compound & space group & case & theory & remark & result & measured \\
\hline
Hf$_2$Ti$_2$NiPd & Pmn2$_1$ & - & vdW-DF-cx & - & N(E) within ~0.4 eV of E$_F$ 1.066 states/eV per atom & - \\
6H-SiC & P63mc & Fe substituting for Si (site 3 of 3), 1 in 24 & RS-DDH & - & calculated largest gap near E$_F$ 2.365 eV; calculated occupied-unoccupied gap 2.365 eV & undoped SiC (6H, P63mc): band gap = 3.0 eV (UV-Vis-NIR transmission) \\
ordered Hf$_{0.75}$Zr$_{0.25}$Se$_{0.75}$Te$_{1.25}$ & P3m1 & I$_{\mathrm{Te}}$ center (site 1 of 5), 1 out of 20 & optB88-vdW & doubtful: it includes the strain energy of another functional's geometry & energy of substitution -0.5 eV & - \\
ZnIn$_6$GeN$_8$ & Pm & Al$_{\mathrm{In}}$ center (site 6 of 6), 1 out of 12 & r²SCAN & - & energy of substitution -2.8 eV & - \\